When Hf2Sb (I4/mmm) is calculated with DFT (LDA) (remark: doubtful: it includes the strain energy of another functional's geometry), the formation energy from the elements is -0.44 eV atom⁻¹. When TaSi (P213) is calculated with DFT-PBEsol, the formation energy from the elements is -0.52 eV atom⁻¹. When Mo5Ag (P2/m) is calculated with DFT (LDA) (remark: doubtful: it includes the strain energy of another functional's geometry), the formation energy from the elements is 0.22 eV atom⁻¹. We ran mBEEF on GaAs (P42/mnm) (remark: doubtful: it includes the strain energy of another functional's geometry) and found that its formation energy from the elements is -0.35 eV atom⁻¹. Experiment gives GaAs (F-43m) a formation enthalpy of -71 kJ/mol (298 K). When Au3Y2Ca2 (R-3m) is calculated with PET-MAD-S 1.6 (machine-learned potential), the formation energy from the elements is -0.73 eV atom⁻¹. We ran r2SCAN+D3(BJ)-ATM on Al3Ca2Se6 (C2/m) and found that its formation energy from the elements is -1.28 eV atom⁻¹. We ran SCAN on NaCu4Se2S2 (P3m1) (remark: doubtful: it includes the strain energy of another functional's geometry) and found that its formation energy from the elements is -0.41 eV atom⁻¹. We ran DFT-r2SCAN on BiCa2PO6 (Cmc21) and found that its formation energy from the elements is -2.75 eV atom⁻¹. When Rh2O3(II)-type In2O3 is calculated with DFT (LDA) (remark: doubtful: it includes the strain energy of another functional's geometry), the formation energy from the elements is -1.79 eV atom⁻¹. When In2O3 (Ia-3) is measured, the formation enthalpy is -930.9 kJ/mol, or -1.93 eV/atom (298 K). We ran PBEsol+D3 on SrCaMgPSb (Cmc21) (remark: doubtful: it includes the strain energy of another functional's geometry) and found that its formation energy from the elements is -1.08 eV atom⁻¹. When Sr6N2BiSb (Fm-3m) is calculated with SCAN, the formation energy from the elements is -1.07 eV atom⁻¹. We ran BEEF-vdW on NbZr2Se6 (C2/m) (remark: doubtful: it includes the strain energy of another functional's geometry) and found that its formation energy from the elements is -1.11 eV atom⁻¹. When MgScCu2 (P63/mmc) is calculated with DFT-r2SCAN, the formation energy from the elements is -0.19 eV atom⁻¹. When MoSi2-type Ti2Pd (I4/mmm) is calculated with mBEEF (remark: doubtful: it includes the strain energy of another functional's geometry), the formation energy from the elements is -0.52 eV atom⁻¹. We ran DFT-HSE06 on HgBeS2 (Pmn21) and found that its formation energy from the elements is -0.65 eV atom⁻¹. When Si6CSn5 (C2) is calculated with SevenNet-0 (machine-learned potential), the formation energy from the elements is 0.30 eV atom⁻¹. When Ag2Au2La (I4/mmm) is calculated with WC (remark: doubtful: it includes the strain energy of another functional's geometry), the formation energy from the elements is -0.39 eV atom⁻¹. When a sheet of ZrSnS4 (Pmn21) (1 layer) is calculated with rev-vdW-DF2, the formation energy from the elements is -0.97 eV atom⁻¹. We ran MACE-MPA-0 (machine-learned potential) on Rh3Mn2Ge (P-3m1) and found that its formation energy from the elements is -0.40 eV atom⁻¹. When AgRh2Sr6 (P-31m) is calculated with BEEF-vdW (remark: doubtful: it includes the strain energy of another functional's geometry), the formation energy from the elements is -0.21 eV atom⁻¹. We ran SevenNet-0 (machine-learned potential) on hexagonal La2O3 (P-3m1) and found that its formation energy from the elements is -3.47 eV atom⁻¹. Experiment gives it a formation enthalpy of -1793 kJ/mol, or -3.717 eV/atom (298 K, combustion calorimetry). When PdV (P4/mmm) is calculated with DFT-r2SCAN, the formation energy from the elements is -0.20 eV atom⁻¹. We ran DFT-r2SCAN on Al3Au2IrHf3 (P-62m) and found that its formation energy from the elements is -0.81 eV atom⁻¹. When Zr8Ti (P6/mmm) is calculated with AM05, the formation energy from the elements is 0.02 eV atom⁻¹. We ran MACE-MPA-0 (machine-learned potential) on CoIrNiW (Ama2) and found that its formation energy from the elements is -0.15 eV atom⁻¹. When Cd3HgSe2S2 (Amm2) is calculated with MS2, the formation energy from the elements is -0.48 eV atom⁻¹. When GaZn3Y4 (R-3m) is calculated with DFT-HSE06 (remark: doubtful: it includes the strain energy of another functional's geometry), the formation energy from the elements is -0.47 eV atom⁻¹. We ran r2SCAN+SOC on CaSrBa2 (R3m) (remark: doubtful: it includes the strain energy of another functional's geometry) and found that its formation energy from the elements is 0.05 eV atom⁻¹. We ran PET-OMAD-S (machine-learned potential) on MgTaIr2 (P4/mmm) and found that its formation energy from the elements is -0.53 eV atom⁻¹. We ran DFT (LDA) on Ti2Ba2PN3 (Imma) (remark: doubtful: it includes the strain energy of another functional's geometry) and found that its formation energy from the elements is -1.62 eV atom⁻¹. When LaPdAg2In4 (R-3m) is calculated with OFR2 (remark: doubtful: it includes the strain energy of another functional's geometry), the formation energy from the elements is -0.35 eV atom⁻¹. When TiCoGe2 (P4/nmm) is calculated with DFT-r2SCAN, the formation energy from the elements is -0.36 eV atom⁻¹.